Relaxed structures from a DFT study of Ta on Al's site in AlN (P63mc)

They can include metastable forms, forms that only their symmetry keeps from distorting, and reference structures, such as a clean host or a free molecule. Many lattices were held, and may come from another functional.

A supercell with the defect (35 Al, 36 N and 1 Ta atoms, charge +1, net moment 1 μB), relaxed in r2SCAN:
72
Lattice="9.3154 0 0 4.6577 8.0673 0 0 0 9.952" pbc="T T T"
Al 3.17 1.817 0.036
Al 6.144 1.817 0.036
Al 4.657 4.497 0.008
Al 7.746 4.515 0.023
Al 10.883 4.515 0.023
Al 6.237 7.128 0.026
Al 12.392 7.128 0.026
Al 9.315 7.172 0.007
N 3.105 1.791 1.921
N 6.21 1.791 1.921
N 9.315 1.767 1.927
N 4.657 4.484 1.901
N 7.767 4.474 1.912
N 10.863 4.474 1.912
N 6.216 7.166 1.912
N 9.315 7.17 1.903
N 12.414 7.166 1.912
Al 1.566 0.877 2.528
Al 4.657 0.887 2.509
Al 7.748 0.877 2.528
Al 3.109 3.589 2.504
Al 6.206 3.589 2.504
Al 9.315 3.584 2.51
Al 4.657 6.271 2.502
Al 7.772 6.27 2.504
Al 10.858 6.27 2.504
N 1.55 0.898 4.423
N 4.657 0.892 4.397
N 7.764 0.898 4.423
N 3.109 3.589 4.394
N 6.205 3.589 4.394
N 9.315 3.576 4.414
N 4.657 6.273 4.393
N 7.766 6.274 4.393
N 10.864 6.274 4.393
Al 3.116 1.801 4.979
Al 6.198 1.801 4.979
Al 9.315 1.791 5.01
Al 4.657 4.484 4.989
Al 7.754 4.485 4.975
Al 10.876 4.485 4.975
Al 6.211 7.158 4.979
Al 9.315 7.17 4.988
Al 12.419 7.158 4.979
N 3.118 1.803 6.872
N 6.197 1.803 6.872
N 4.657 4.488 6.89
N 7.75 4.489 6.868
N 10.88 4.488 6.868
N 6.211 7.16 6.874
N 9.315 7.173 6.886
N 12.418 7.16 6.874
N 9.315 1.791 6.974
Al 1.601 0.872 7.413
Al 7.713 0.872 7.413
Al 9.315 3.639 7.418
Al 4.657 0.898 7.468
Al 3.108 3.591 7.468
Al 6.207 3.591 7.468
Al 4.657 6.278 7.467
Al 7.765 6.273 7.465
Al 10.865 6.273 7.465
N 1.694 0.851 9.337
N 7.621 0.851 9.337
N 9.315 3.703 9.318
N 4.657 0.896 9.368
N 3.102 3.594 9.375
N 6.212 3.594 9.375
N 4.657 6.301 9.374
N 7.768 6.276 9.363
N 10.862 6.276 9.363
Ta 9.315 1.736 9.801

A supercell with the defect (95 Al, 96 N and 1 Ta atoms, charge +1, net moment 1 μB), relaxed in r2SCAN:
192
Lattice="12.4205 0 0 6.2102 10.7565 0 0 0 14.928" pbc="T T T"
Al 3.191 1.814 0.031
Al 6.21 1.798 0.014
Al 9.23 1.814 0.031
Al 4.665 4.493 0.009
Al 7.756 4.493 0.009
Al 10.843 4.526 0.018
Al 13.998 4.526 0.018
Al 6.21 7.172 0.009
Al 9.318 7.169 0.011
Al 12.42 7.175 0.007
Al 15.523 7.169 0.011
Al 7.798 9.803 0.021
Al 17.043 9.803 0.021
Al 10.878 9.857 0.009
Al 13.963 9.857 0.009
N 3.109 1.791 1.915
N 6.21 1.794 1.911
N 9.31 1.791 1.915
N 12.42 1.769 1.909
N 4.656 4.482 1.906
N 7.763 4.482 1.906
N 10.868 4.477 1.906
N 13.972 4.477 1.906
N 6.21 7.173 1.905
N 9.317 7.167 1.908
N 12.42 7.167 1.906
N 15.523 7.167 1.908
N 7.769 9.852 1.906
N 10.868 9.86 1.907
N 13.972 9.86 1.907
N 17.071 9.852 1.906
Al 1.57 0.876 2.517
Al 4.665 0.892 2.51
Al 7.755 0.892 2.51
Al 10.85 0.876 2.517
Al 3.108 3.588 2.509
Al 6.21 3.588 2.501
Al 9.312 3.588 2.509
Al 12.421 3.59 2.5
Al 4.658 6.275 2.5
Al 7.763 6.275 2.5
Al 10.87 6.275 2.504
Al 13.971 6.275 2.504
Al 6.21 8.961 2.506
Al 9.325 8.956 2.507
Al 12.421 8.961 2.499
Al 15.516 8.956 2.507
N 1.553 0.896 4.403
N 4.658 0.896 4.403
N 7.763 0.896 4.403
N 10.868 0.896 4.403
N 3.105 3.585 4.402
N 6.211 3.586 4.396
N 9.317 3.585 4.402
N 12.421 3.58 4.395
N 4.659 6.275 4.395
N 7.763 6.275 4.395
N 10.869 6.271 4.398
N 13.973 6.271 4.398
N 6.211 8.967 4.4
N 9.316 8.964 4.4
N 12.421 8.962 4.395
N 15.526 8.964 4.4
Al 3.107 1.793 4.996
Al 6.21 1.795 4.99
Al 9.313 1.793 4.996
Al 12.42 1.791 4.998
Al 4.659 4.483 4.988
Al 7.761 4.483 4.988
Al 10.869 4.48 4.992
Al 13.972 4.48 4.992
Al 6.21 7.17 4.987
Al 9.315 7.168 4.988
Al 12.42 7.17 4.987
Al 15.526 7.168 4.988
Al 7.764 9.858 4.997
Al 10.87 9.858 4.99
Al 13.971 9.858 4.99
Al 17.077 9.858 4.997
N 3.102 1.791 6.893
N 6.21 1.794 6.885
N 9.317 1.791 6.893
N 12.42 1.791 6.897
N 4.658 4.482 6.883
N 7.762 4.482 6.883
N 10.871 4.479 6.891
N 13.969 4.479 6.891
N 6.21 7.171 6.883
N 9.314 7.17 6.884
N 12.42 7.171 6.883
N 15.526 7.17 6.884
N 7.763 9.862 6.894
N 10.869 9.859 6.885
N 13.971 9.859 6.885
N 17.077 9.862 6.894
Al 1.552 0.897 7.486
Al 4.66 0.895 7.471
Al 7.76 0.895 7.471
Al 10.869 0.897 7.486
Al 3.108 3.587 7.471
Al 6.21 3.587 7.472
Al 9.312 3.587 7.471
Al 12.421 3.583 7.485
Al 4.658 6.275 7.472
Al 7.762 6.275 7.472
Al 10.869 6.276 7.47
Al 13.972 6.276 7.47
Al 6.21 8.961 7.473
Al 9.319 8.962 7.472
Al 12.421 8.963 7.473
Al 15.522 8.962 7.472
N 1.55 0.9 9.399
N 4.661 0.895 9.368
N 7.76 0.895 9.368
N 10.872 0.9 9.399
N 3.11 3.589 9.367
N 6.211 3.588 9.37
N 9.311 3.589 9.367
N 12.421 3.58 9.396
N 4.659 6.276 9.371
N 7.762 6.276 9.371
N 10.869 6.278 9.367
N 13.973 6.278 9.367
N 6.211 8.962 9.371
N 9.319 8.964 9.369
N 12.421 8.964 9.371
N 15.523 8.964 9.369
Al 3.119 1.799 9.948
Al 9.302 1.799 9.948
Al 10.857 4.489 9.947
Al 13.984 4.489 9.947
Al 7.765 9.848 9.949
Al 17.076 9.848 9.949
Al 6.21 1.795 9.953
Al 12.42 1.793 9.982
Al 4.661 4.485 9.957
Al 7.759 4.485 9.957
Al 6.21 7.169 9.958
Al 9.315 7.171 9.953
Al 12.42 7.172 9.955
Al 15.526 7.171 9.953
Al 10.87 9.86 9.956
Al 13.971 9.86 9.956
N 3.123 1.801 11.847
N 9.297 1.801 11.847
N 10.852 4.492 11.844
N 13.988 4.492 11.844
N 6.21 1.799 11.852
N 4.66 4.486 11.859
N 7.76 4.486 11.859
N 6.21 7.174 11.86
N 9.313 7.17 11.852
N 12.42 7.17 11.856
N 15.527 7.17 11.852
N 7.767 9.845 11.85
N 17.073 9.845 11.85
N 10.869 9.861 11.857
N 13.971 9.861 11.857
N 12.42 1.791 11.956
Al 1.607 0.868 12.388
Al 4.671 0.896 12.441
Al 7.749 0.896 12.441
Al 10.814 0.868 12.388
Al 3.113 3.592 12.44
Al 6.21 3.589 12.444
Al 9.308 3.592 12.44
Al 12.421 3.646 12.394
Al 4.658 6.278 12.443
Al 7.762 6.278 12.443
Al 10.864 6.284 12.44
Al 13.977 6.284 12.44
Al 6.21 8.962 12.44
Al 9.326 8.955 12.44
Al 12.421 8.963 12.445
Al 15.515 8.955 12.44
N 1.704 0.847 14.313
N 10.718 0.847 14.313
N 4.685 0.893 14.342
N 7.737 0.893 14.342
N 3.106 3.591 14.347
N 6.211 3.59 14.347
N 9.316 3.591 14.347
N 12.421 3.71 14.295
N 4.659 6.283 14.345
N 7.763 6.283 14.345
N 10.863 6.291 14.339
N 13.979 6.291 14.339
N 9.334 8.95 14.34
N 15.508 8.95 14.34
N 6.211 8.985 14.347
N 12.421 8.962 14.344
Ta 12.42 1.734 14.76

A supercell with the defect (35 Al, 36 N and 1 Ta atoms, charge +1, net moment 1 μB), relaxed in HSE06 with r2SCAN's correction to the forces for the k-mesh:
72
Lattice="9.3133 0 0 4.6567 8.0656 0 0 0 9.9491" pbc="T T T"
Al 3.169 1.815 0.035
Al 6.144 1.815 0.035
Al 4.657 4.495 0.007
Al 7.746 4.513 0.025
Al 10.882 4.513 0.025
Al 6.237 7.125 0.027
Al 12.391 7.124 0.027
Al 9.314 7.17 0.007
N 3.102 1.789 1.92
N 6.206 1.789 1.92
N 9.31 1.772 1.916
N 4.654 4.481 1.9
N 7.762 4.473 1.912
N 10.859 4.473 1.913
N 6.212 7.164 1.912
N 9.311 7.166 1.902
N 12.41 7.163 1.912
Al 1.563 0.88 2.524
Al 4.656 0.887 2.508
Al 7.749 0.88 2.525
Al 3.108 3.588 2.502
Al 6.205 3.588 2.502
Al 9.313 3.586 2.509
Al 4.657 6.27 2.5
Al 7.77 6.27 2.503
Al 10.856 6.27 2.504
N 1.551 0.901 4.421
N 4.659 0.894 4.395
N 7.767 0.901 4.422
N 3.111 3.591 4.392
N 6.207 3.591 4.392
N 9.316 3.577 4.414
N 4.659 6.274 4.391
N 7.767 6.276 4.392
N 10.864 6.276 4.393
Al 3.116 1.801 4.975
Al 6.197 1.801 4.975
Al 9.314 1.792 5.009
Al 4.657 4.483 4.987
Al 7.753 4.484 4.974
Al 10.874 4.484 4.974
Al 6.21 7.157 4.976
Al 9.314 7.169 4.986
Al 12.417 7.157 4.976
N 3.116 1.801 6.869
N 6.193 1.801 6.869
N 4.654 4.484 6.888
N 7.747 4.484 6.867
N 10.875 4.484 6.867
N 6.208 7.155 6.871
N 9.311 7.169 6.885
N 12.413 7.155 6.871
N 9.311 1.787 6.977
Al 1.603 0.87 7.407
Al 7.71 0.87 7.406
Al 9.313 3.638 7.422
Al 4.656 0.897 7.465
Al 3.107 3.59 7.466
Al 6.206 3.59 7.466
Al 4.657 6.276 7.465
Al 7.763 6.271 7.463
Al 10.863 6.271 7.463
N 1.693 0.853 9.332
N 7.625 0.851 9.333
N 9.317 3.697 9.324
N 4.659 0.898 9.365
N 3.105 3.594 9.372
N 6.214 3.594 9.372
N 4.66 6.301 9.371
N 7.769 6.276 9.361
N 10.863 6.275 9.361
Ta 9.312 1.727 9.79

A supercell with the defect (35 Al, 36 N and 1 Ta atoms, charge +1, net moment 1 μB), relaxed in PBEsol with r2SCAN's correction to the forces for the k-mesh:
72
Lattice="9.3391 0 0 4.6695 8.0879 0 0 0 9.9644" pbc="T T T"
Al 3.176 1.822 0.036
Al 6.162 1.823 0.036
Al 4.671 4.507 0.007
Al 7.768 4.525 0.027
Al 10.914 4.525 0.028
Al 6.251 7.148 0.028
Al 12.429 7.143 0.029
Al 9.34 7.189 0.007
N 3.108 1.794 1.925
N 6.223 1.793 1.925
N 9.334 1.779 1.899
N 4.667 4.493 1.904
N 7.782 4.486 1.918
N 10.89 4.485 1.919
N 6.229 7.183 1.917
N 9.336 7.186 1.906
N 12.443 7.182 1.918
Al 1.563 0.883 2.523
Al 4.668 0.889 2.511
Al 7.772 0.883 2.525
Al 3.117 3.598 2.507
Al 6.222 3.598 2.507
Al 9.337 3.596 2.509
Al 4.67 6.287 2.505
Al 7.792 6.288 2.507
Al 10.885 6.288 2.508
N 1.554 0.905 4.426
N 4.672 0.896 4.402
N 7.79 0.905 4.428
N 3.121 3.601 4.401
N 6.225 3.601 4.401
N 9.342 3.587 4.42
N 4.673 6.291 4.399
N 7.789 6.293 4.401
N 10.894 6.293 4.402
Al 3.125 1.806 4.981
Al 6.215 1.806 4.981
Al 9.34 1.798 5.019
Al 4.67 4.496 4.996
Al 7.776 4.496 4.982
Al 10.904 4.496 4.982
Al 6.227 7.178 4.982
Al 9.339 7.189 4.995
Al 12.452 7.177 4.982
N 3.124 1.805 6.88
N 6.209 1.805 6.88
N 4.667 4.497 6.9
N 7.769 4.496 6.881
N 10.905 4.496 6.88
N 6.226 7.174 6.881
N 9.337 7.188 6.898
N 12.448 7.174 6.881
N 9.337 1.793 6.988
Al 1.606 0.872 7.417
Al 7.733 0.872 7.415
Al 9.339 3.646 7.435
Al 4.669 0.9 7.476
Al 3.116 3.599 7.477
Al 6.224 3.599 7.477
Al 4.67 6.295 7.475
Al 7.785 6.289 7.474
Al 10.894 6.288 7.474
N 1.695 0.858 9.344
N 7.647 0.852 9.345
N 9.345 3.702 9.347
N 4.672 0.9 9.38
N 3.114 3.605 9.388
N 6.233 3.604 9.387
N 4.674 6.317 9.385
N 7.79 6.294 9.376
N 10.894 6.293 9.376
Ta 9.332 1.73 9.793
